ordered Ta0.5Nb0.5N [P-6m2, #187] was studied in PBE, where its cell parameter a equals 2.956 Å, its lattice parameter c equals 5.784 Å, its density equals 11.45 g/cm3, its nearest-neighbor distance averaged over all atoms equals 2.235 Å, its min. N–1NN distance equals 2.233 Å and its d_max from N to its first coordination shell equals 2.241 Å.

GeWO5 [Amm2, #38] was studied in PBE, where its average DOS within approximately ±0.2 eV of the Fermi level equals 0.120 states/eV per atom.

Within rev-vdW-DF2, InB2P3 [Cmcm, #63] is found to have a density of 3.900 g/cm3, a nearest-neighbor distance averaged over all atoms of 2.022 Å, a cell parameter a of 3.138 Å, a b-axis lattice constant of 23.07 Å, a lattice parameter c of 5.395 Å and a mean bond length between the In site and its 3 nearest neighbours of 2.731 Å.

Within PET-OMat-S (machine-learned potential), ZnAgPt2 [P4/mmm, #123] is found to have an elastic stiffness c44 of 63.79 GPa, a ν (Hill average) of 0.365, a longitudinal sound velocity v_l (polycrystalline) of 3.852 km s⁻¹, a transverse sound velocity v_t of the polycrystalline aggregate of 1.774 km s⁻¹ and a Debye temperature Θ_D from the average sound velocity of 238.2 K.

rutile SnO2 [P42/mnm, #136] (+1% biaxial strain parallel to (110)) was studied in r2SCAN+SOC, where its energy relative to the unstrained structure equals 4.015 meV/atom and its direction-averaged in-plane stress σ_ip (positive for tension) equals 5.209 GPa.

GaTi2 [P63/mmc, #194] (at 5 GPa) was studied in LDA, where its volume per atom equals 14.5 Å^3/atom. Measurements on GaTi2 (P63/mmc) at ambient pressure find a volume of 16.15 Å³/atom (diffraction).

Within PBE, a nanosheet of Sn3NbS4Se4 (remark: doubtful) is found to have an electron work function of 5.45 eV.

Within PET-OMat-S (machine-learned potential), SnAgLi2 [Fm-3m, #225] is found to have a formation energy per atom of -0.32 eV per atom.

Al2Ga4SbPAs4 [C2, #5] (-1% biaxial strain parallel to (001)) was studied in LDA, where its orientationally averaged effective hole mass (harmonic average) equals 0.112 m_0.

TiZrN [Cmmm, #65] was studied in r2SCAN, where its average DOS within approximately ±0.2 eV of the Fermi level equals 0.487 states/eV per atom.

Within PBE, AuNi [P4/mmm, #123] (ferromagnetic) is found to have a volume per atom of 14.4 Å^3/atom.

Within PBE+U, V2Cr3O8 [P21, #4] is found to have a formation energy per atom of -2.33 eV per atom.